Computed values

Within DFT-LDA, an orthorhombic calcium manganate(100) slab (5.3 Å thick) (remark: not the ground state) is found to have an electron affinity (EA) of 4.51 eV. N-site O (O<sub>N</sub>) (next to 3 Si) in Sn<sub>3</sub>Si<sub>3</sub>N<sub>8</sub> (space group P-6, No. 174) (site fraction 1/16) was studied in r2SCAN meta-GGA, where its calculated largest gap near E<sub>F</sub> equals 1.430 eV and its calculated energy gap between occupied and unoccupied states equals 0.000 eV. P substituting for S in a sheet of InS (12.5% P) was studied in r2SCAN meta-GGA, where its total spin magnetic moment of the cell equals 1 μB and its largest single-site spin moment (m<sub>max</sub>) equals 0.265 μB. Within PBE0@PBE, the (110) surface of cubic K2SiF6 (space group Fm-3m) (11.5 Å film) is found to have a calculated E<sub>g</sub>^dir of 9.758 eV. In experiments on bulk K2SiF6 (Fm-3m), the optical gap is 9.6 eV (powder, 7.3 K, exciton peak in synchrotron VUV luminescence excitation spectrum). Within PBE+D3, BaAg2S2 (space group P-3m1) is found to have a volume of 23.9 Å3/atom. When BaAg2S2 (P-3m1) is measured, the volume is 23.97 Å³/atom (diffraction). Within DFT (PBE), a (010) slab of zirconium dioxide (~8 Å thick, outermost Zr replaced by Ti) is found to have an electron affinity (EA) of 2.75 eV. The (100) surface of Mn2Sb (space group P4/nmm) (9.7 Å film) was studied in r2SCAN meta-GGA (remark: not the ground state; doubtful: the cells may differ in a second way, such as a distortion that only some of them made, so their differences needn't come from the stated change), where its DOS near E<sub>F</sub> (about ±0.2 eV) equals 0.683 states/eV per atom, its electron spin polarization in an energy window around E<sub>F</sub> equals -4.28 % and its largest single-site spin moment (m<sub>max</sub>) equals 3.968 μB. CoPtGeSi (space group Pmc2<sub>1</sub>, No. 26) was studied in DFT-LDA, where its DOS near E<sub>F</sub> (about ±0.2 eV) equals 0.253 states/eV per atom. Within DFT-LDA, a (0001) slab of Mg<sub>3</sub>Sn intermetallic (~10 Å thick, outermost Mg replaced by Ag) is found to have a calculated energy gap of 0.00 eV. SrCa<sub>5</sub>SnGeO<sub>2</sub> (space group Amm2, No. 38) was studied in DFT (PBEsol), where its ω<sub>max</sub>(Γ) of the simulation cell equals 369.7 cm^-1 and its ΔE<sub>mix</sub> vs. P4/mmm Sr<sub>6</sub>SnGeO<sub>2</sub> and P4/mmm Ca<sub>6</sub>SnGeO<sub>2</sub> equals 9.034 meV per atom. Neutral As on the Pd site (As<sub>Pd</sub>) (next to 2 As and 2 P) in Sr<sub>2</sub>Pd<sub>4</sub>As<sub>2</sub>SbP (space group P4mm, No. 99) (supercell of 30 atoms) was studied in DFT (PBE), where its DOS near E<sub>F</sub> (about ±0.4 eV) equals 0.423 states/eV per atom. Ge-site P (P<sub>Ge</sub>) (site 6 of 6) in SnSi<sub>2</sub>Ge<sub>3</sub> (space group Cm, No. 8) (site fraction 1/18) was studied in MACE-MPA-0 (machine-learned potential), where its energy of substitution equals 0.04 eV. The (001) surface of rutile VO2 (space group P42/mnm) (4.2 Å film) was studied in DFT (PBEsol), where its E<sub>vac</sub> − E<sub>F</sub> equals 4.83 eV. Experiment gives VO2 (P21/c) a work function of 4.81 eV. A (100)-oriented surface of rutile (titania) (9.2 Å thick) was studied in r2SCAN+rVV10, where its electron affinity (EA) equals 5.26 eV. Experimentally, TiO2 (rutile, P42/mnm) has an electron affinity of 3.9 eV (approximate). Within DFT (PBE), Ge<sub>4</sub>SnSiN<sub>8</sub> (space group P1, No. 1) is found to have a low-frequency dielectric constant of 13.1. The (100) surface of IrCoGeSi (space group P21) (14.1 Å film) was studied in r2SCAN meta-GGA, where its E<sub>vac</sub> − E<sub>F</sub> equals 4.64 eV.